In5P4Sb in #44, -1.2% equibiaxial strain in (100)
functional: OFR2
mean atomic volume: 26.7 Å³/atom

KBiF6 in #149
functional: HISS
mean atomic volume: 20.8 Å³/atom
measured: KBiF6 (P-4c2): volume = 17.33 Å³/atom (diffraction)

BaTe in #221
functional: r²SCAN
mean atomic volume: 38.2 Å³/atom
measured: BaTe (Fm-3m): volume = 42.62 Å³/atom (diffraction)

TiPt6Pd in P4/mmm, at 15 GPa
functional: PET-OMAD-S (machine-learned potential)
mean atomic volume: 14.0 Å³/atom

Mg2InBi in P4/mmm
functional: DFT-LDA
mean atomic volume: 24.0 Å³/atom

LaYSbN2 in #107
functional: r²SCAN
mean atomic volume: 21.5 Å³/atom

BaGaGeF in #129
functional: SevenNet-0 (machine-learned potential)
mean atomic volume: 22.9 Å³/atom

Cd2HgSSe2 in #156
functional: HSE
mean atomic volume: 28.0 Å³/atom

Mg2HgZn2Se5 in #160, ε_[11-20] = +3%, uniaxial
functional: PET-OMat-S+D3(BJ) (machine-learned potential)
mean atomic volume: 25.5 Å³/atom

In4GaP4Sb in #44
functional: r²SCAN
mean atomic volume: 26.3 Å³/atom

SiCl3 in R-3
functional: optPBE-vdW
mean atomic volume: 29.4 Å³/atom

AlAsSiSe in #156
functional: r2SCAN+D4
mean atomic volume: 24.1 Å³/atom

SrNiSeO6 in P312
functional: HSE
mean atomic volume: 12.1 Å³/atom

CdZn2STe2 in #119
functional: r²SCAN
mean atomic volume: 27.3 Å³/atom

ScAlN2 in #123, -1.2% equibiaxial strain in (001)
functional: SCAN
mean atomic volume: 9.9 Å³/atom

Mn2AlPd9 in #164
functional: GGA-PBEsol
mean atomic volume: 14.3 Å³/atom